First-principles data

[PBE] Ge2Bi2Te5 (Cm), +1% biaxial strain in the (100) plane: volume = 34.3 Å³ per atom
[r2SCAN] Ba2OsAlSe6 (Fm-3m, no. 225): Poisson's ratio (Hill average) = 0.340, longitudinal speed of sound in a polycrystal = 3.930 km/s, transverse speed of sound in a polycrystal = 1.935 km/s, elastic Debye temperature = 220.7 K
[SevenNet-l3i5 (machine-learned potential)] Co2Ni3Si10 (R-3m, no. 166): bulk modulus = 166 GPa
[WC] TiMoN2 (P-6m2): energy of formation = -1.30 eV per atom
[PBE+U] tetragonal perovskite BaTiO3: volume = 13.2 Å³ per atom [measured: volume = 12.85 Å³/atom (diffraction)]
[r2SCAN] Ta3Ge4Si2 (C222, no. 21), +2% uniaxial strain along [001], other dimensions held: mean distance to the nearest neighbour = 2.638 Å, shortest distance from Ta to its first shell of neighbours = 2.651 Å, longest distance from Ta to its first shell of neighbours = 2.900 Å
[PBEsol] Si2C3 (R3m, no. 160), at 6 GPa: lattice constant a = 2.779 Å, lattice constant c = 40.70 Å, density = 3.376 g/cm³, mean distance to the nearest neighbour = 1.724 Å, shortest distance from Si to its first shell of neighbours = 1.759 Å, longest distance from Si to its first shell of neighbours = 1.940 Å
[PBEsol] ordered Zr0.75Ti0.25O2 (P-4m2, no. 115): calculated smallest direct gap = 2.313 eV